Simulation summary

When CoBa₂B₂O₆ (C2/m) is calculated with HSE06 (remark: not the ground state), the lattice constant a is 9.475 Å, the lattice constant b is 5.250 Å, the lattice constant c is 6.328 Å, the density is 5.372 g/cm³, the mean distance to the nearest neighbour is 1.689 Å and the β of the conventional cell is 117.6 °. As measured, it has a = 11.978, b = 5.326, c = 10.322 Å (single crystal, 296 K, single-crystal X-ray diffraction, on the paper's own axes).
When Zn substituting for Au in Sc4Ir2Au (R-3m) (1 in 4) is calculated with r²SCAN, the density of states within about 0.4 eV of the Fermi level is 0.564 states/eV per atom.
When an antimony substitutional on tungsten in MoWSe₂Te₂ (P-3m1) (1 in 6) is calculated with r2SCAN+rVV10, the substitution energy is 3.2 eV.
When Sr2Mn4Si3Ge (Amm2) is calculated with PBEsol, the volume is 17 Å³ per atom.